DFT results

According to r2SCAN, Cd2Zn2SeTe3 (space group Cm) (on the lattice of Mg2Zn2SeTe3) (remark: doubtful) has a low-frequency dielectric constant of 10.4.

According to SOGGA11, RbMgH₂F (space group P4/mmm, tetragonal) (+1.5% uniaxial strain along [110]) has a low-frequency dielectric constant of 18.3.

According to PBEsol, LiCuTe (space group F4̄3m, cubic) (remark: doubtful) has a low-frequency dielectric constant of 12.8.

At the PBEsol level, MgZrPbO5 (space group P-1) shows a low-frequency dielectric constant of 26.9.

At the r2SCAN+D4 level, Sr₂CaSbBr₂Cl (space group P4/mmm, tetragonal) shows a low-frequency dielectric constant of 12.9.

According to r2SCAN, ordered Cs₀.₅RbK₀.₅S (space group P4̄m2, tetragonal) (+3.6% uniaxial strain along [100]) has a low-frequency dielectric constant of 6.4.

At the r2SCAN level, CaZrPbO₅ (space group P1̄, triclinic) (+2.4% uniaxial strain along [100], other dimensions held) shows a low-frequency dielectric constant of 43.4.

Experimentally, Ge3N4 (phase not stated) has a static permittivity of 6.5 (film). At the r2SCAN level, γ-Ge3N4 (space group Fd-3m) (at 2.5 GPa) shows a low-frequency dielectric constant of 14.5.

At the PBEsol level, calcium peroxide (CaO₂) (space group Pna2₁, orthorhombic) (-1% biaxial strain in the (001) plane) shows a low-frequency dielectric constant of 9.5.

At the PBEsol level, ordered In₀.₂Al₀.₈Sb (space group Imm2, orthorhombic) (-1.5% biaxial strain in the (001) plane) (remark: doubtful) shows a low-frequency dielectric constant of 14.1.

At the PBEsol level, NaLi₂TaSSe₃ (space group Cm, monoclinic) shows a low-frequency dielectric constant of 4.0.

According to PBEsol, YScSe₂O₆F₂ (space group Pm, monoclinic) has a low-frequency dielectric constant of 10.7.

Measurements on ZnAl2O4 (Fd-3m) find a static permittivity of 8.71 (spinel, microwave frequency, transparent SPS ceramic). According to r2SCAN+D3(BJ), ZnAl2O4 spinel (space group Fd-3m) has a low-frequency dielectric constant of 8.4.

At the r2SCAN level, PbZn₃SeTe₃ (space group Pmm2, orthorhombic) (on the lattice of PbCd3SeTe3) shows a low-frequency dielectric constant of 15.1.

Experimentally, Sr2TiO4 (I4/mmm) has a static permittivity of 39.41 (tetragonal Ruddlesden-Popper n=1, ceramic, Hakki-Coleman dielectric resonator). According to r2SCAN+D3(BJ)-ATM, K2NiF4-type strontium orthotitanate has a low-frequency dielectric constant of 53.3.

According to PBEsol, MgZnGeS₄ (space group I4̄, tetragonal) (-1.2% uniaxial strain along [110]) has a low-frequency dielectric constant of 8.7.